Formula & Space group & System & Functional & Remark & E$_{vac}$ − E$_{VBM}$ [eV] & observed \\
\hline
CaH$_4$Pb(100) slab & No. 31 & d$_{slab}$ = 5.4 Å & DFT-r2SCAN & - & 4.16 & - \\
B1 sodium iodide(110) slab & - & d$_{slab}$ = 11.3 Å & DFT-HSE06 & - & 6.25 & NaI (Fm-3m): ionisation energy 7.26 eV (photoelectric threshold) \\
α-germanium(II) selenide & No. 62 & freestanding sheet, N = 2 layers & HSE06@PBE & - & 4.80 & GeSe (orthorhombic layered, Pnma): ionisation energy 5.48 eV (XPS) \\
4H-cadmium diiodide & - & freestanding sheet, N = 2 layers & r²SCAN+D3(BJ) & - & 6.62 & - \\
Al$_6$SSe$_2$Te$_3$ & - & freestanding sheet & DFT-PBEsol & doubtful & 5.08 & - \\
ilmenite-type magnesium metastannate(11$\bar{2}$0) slab & - & d$_{slab}$ = 7.9 Å & DFT-PBEsol & - & 6.81 & - \\
Ta$_2$O$_5$ (ditantalum pentoxide) & No. 65 & (010)-oriented surface, d$_{slab}$ = 6.6 Å & HSE06@PBE & - & 6.83 & - \\
AgBP$_2$S$_6$ & No. 5 & freestanding sheet, N = 3 layers & rVV10 & - & 5.82 & - \\
wurtzite CdTe & P63mc & (11-20) surface, 7.0 Å film & DFT-PBE & - & 5.49 & CdTe (phase not stated): ionisation energy 5.78 eV (p-type, quoted as hole affinity) \\
HfS$_6$Zr$_2$ & - & freestanding sheet & DFT-PBE & - & 6.34 & - \\
ordered CdBeS$_{1.5}$Te$_{0.5}$(11$\bar{2}$0) slab & No. 156 & d$_{slab}$ = 7.8 Å & DFT-PBE & - & 5.41 & - \\
NaCl (common salt) & - & (001)-oriented surface, d$_{slab}$ = 5.6 Å & HSE06@PBE & - & 7.85 & NaCl (Fm-3m): ionisation energy 8.54 eV (photoelectric threshold) \\
SSeZr & No. 156 & freestanding sheet, N = 3 layers & rSCAN & doubtful & 6.06 & - \\
AgSbSeTe(11$\bar{2}$0) slab & No. 156 & d$_{slab}$ = 6.4 Å & DFT-PBE & - & 4.62 & - \\
AlSb (aluminium antimonide) & - & (110)-oriented surface, d$_{slab}$ = 8.7 Å & HSEsol & - & 5.36 & ionisation energy 5.22 eV (single crystal, (110) face, 2e+17 carriers per cm³, 300 K, p-type, photoemission threshold) \\
Al2AsSb & P3m1 & (11-20) surface, 6.3 Å film & DFT-HSE06 & - & 5.56 & - \\